DFT results

Compound	Space group	Case	Theory	Result	experiment
BaSrHf2O6	Cmmm	-	MACE-MPA-0 (machine-learned potential)	B0 154 GPa	-
hexagonal DyH₃O₃	-	-	PET-OMat-S (machine-learned potential)	volume per atom 9 Å³ per atom	volume = 8.74 Å³/atom (diffraction)
ordered GaSe₀.₇₅S₀.₂₅	-	isolated sheet, ε_biax = -0.5% in plane	HSEsol	ionization energy 6.6 eV	-
Co₃RuSi₈	R3̄m	+2.4% biaxial (0001) strain at constant perpendicular cell length	SevenNet-0 (machine-learned potential)	E_strained − E_unstrained 14.29 meV atom⁻¹; mean in-plane stress σ∥ (positive = tensile) 6.716 GPa	-